First-principles data

When tetragonal Ti3Cu4 [I4/mmm] is calculated with PBEsol, the enthalpy of formation is -0.14 eV per atom. In experiments on it, the formation enthalpy is -68 kJ/mol, or -0.1 eV/atom (calorimetry).
When orthorhombic TaW5 [Cmmm] is calculated with SevenNet-l3i5 (machine-learned potential), the enthalpy of formation is -0.08 eV per atom.
We ran HSE06 on InAlS2 [C2/c] and found that its enthalpy of formation is -0.91 eV per atom.
When orthorhombic Be2PN3 [Cmc21] is calculated with PBEsol, the enthalpy of formation is -1.16 eV per atom.
We ran RPA@r2SCAN on RbSnH [P21/m] and found that its enthalpy of formation is -0.23 eV per atom.
We ran HSE06 on Sc2MnNbO7 [Cm] and found that its enthalpy of formation is -2.98 eV per atom.
We ran HSE06 on AuAs3O8 [C2/m] and found that its enthalpy of formation is -0.93 eV per atom.
We ran LDA on triclinic MgCdSeS [P1] and found that its enthalpy of formation is -0.94 eV per atom.
We ran HSE06 on cubic Ni2AlSi [Fm-3m] and found that its enthalpy of formation is -0.60 eV per atom.
We ran AM05 on tetragonal lutetium arsenate (LuAsO4) [P4/nbm] (remark: doubtful: it includes the strain energy of another functional's geometry) and found that its enthalpy of formation is -2.34 eV per atom.
When monoclinic Mo3WO12 [Cm] is calculated with HSE06, the enthalpy of formation is -1.93 eV per atom.
When orthorhombic scandium disilicide (ScSi2) [Cmcm] is calculated with r2SCAN+D3(BJ), the enthalpy of formation is -0.57 eV per atom.
We ran PBEsol on rhombohedral Ti6GaN [R-3] and found that its enthalpy of formation is -0.67 eV per atom.
We ran MS-B86bl on Ir6Zn3Al2Ga [Immm] and found that its enthalpy of formation is -0.50 eV per atom.
When orthorhombic In2AlAs3 [C2221] is calculated with rSCAN (remark: doubtful: it includes the strain energy of another functional's geometry), the enthalpy of formation is -0.47 eV per atom.
When tetragonal LiCd2GaS4 [I-42m] is calculated with SG4 (remark: doubtful: it includes the strain energy of another functional's geometry), the enthalpy of formation is -0.76 eV per atom.
When trigonal Sr2CaTe3 [P-3m1] is calculated with PBEsol, the enthalpy of formation is -1.70 eV per atom.
When rhombohedral Pb3CdS2Se2 [R-3m] is calculated with LDA, the enthalpy of formation is -0.54 eV per atom.
When trigonal Sb3AlN3P [P3m1] is calculated with SevenNet-0 (machine-learned potential) (remark: doubtful: it relaxed to a cell whose proportions differ from the given one's by over 8%), the enthalpy of formation is 0.38 eV per atom.
When trigonal Al2WO6 [P-31m] is calculated with LAK, the enthalpy of formation is -2.88 eV per atom.
When trigonal ScZrN [P3m1] is calculated with PET-OMAD-S (machine-learned potential), the enthalpy of formation is -1.41 eV per atom.
When monoclinic K2CdThS4 [P2/m] is calculated with PBEsol, the enthalpy of formation is -1.41 eV per atom.
We ran PBEsol on rhombohedral Cs3Ag3P2 [R-3m] and found that its enthalpy of formation is -0.33 eV per atom.
When Y4ZnGa3 [P4/mmm] is calculated with mBEEF (remark: doubtful: it includes the strain energy of another functional's geometry), the enthalpy of formation is -0.60 eV per atom.